Computed values

Task: estimate the GGA-PBE result for ordered Mg₀.₅Zn₀.₅O (R-3m, No. 166) (uniaxial [1-100] strain of -2%).
Answer: calculated direct band gap 2.715 eV
Experimentally, Mg0.5Zn0.5O (alloy, P63mc) has a band gap of 4.5 eV (film).

Task: estimate the HSE result for ordered Mg₀.₂₅Cd₀.₂₅Zn₀.₅S (P3m1, No. 156) (-2% biaxial strain parallel to (0001)).
Answer: calculated direct band gap 2.624 eV

Task: estimate the GW (G₀W₀@PBEsol) result for CuPt-ordered In₀.₅Al₀.₅P (R3m, No. 160).
Answer: calculated direct band gap 2.119 eV
Experimentally, In0.5Al0.5P (alloy, F-43m) has a smallest direct gap of 2.61 eV (film, 6e+17 carriers per cm³, p-type cladding layer in laser structure, photoreflectance).

Q: What does PBEsol+D3(BJ) give for ordered Hg₀.₂₅Zn₀.₇₅Se₀.₅Te₀.₅ (Pmm2, No. 25) (uniaxial [100] strain of +1.5%)?
A: The calculated direct band gap is 0.371 eV.

Q: What does HSE03 give for an isolated sheet of ordered Zr₀.₅Ti₀.₅Se₂ (remark: doubtful: the step to a band edge, which was taken from another method's bands, may not hold here)?
A: The calculated direct band gap is 0.239 eV.

Task: estimate the GGA-PBEsol result for sylvite (KCl).
Answer: calculated direct band gap 5.127 eV
In the lab, KCl (Fm-3m) shows a band gap of 8.5 eV (rock-salt, approximate).

Q: What does HSE give for Ba₃ZrTi₂O₉ (P4/mmm, No. 123) (shear strain of +1.5% between the [100] and [001] directions)?
A: The calculated direct band gap is 3.355 eV.

Q: What does GW (G₀W₀@PBEsol) give for ordered Hf₀.₅Zr₀.₅Sn₀.₅Ge₀.₅O₄ (Pm, No. 6) (uniaxial [001] strain of -0.5%)?
A: The calculated direct band gap is 3.824 eV.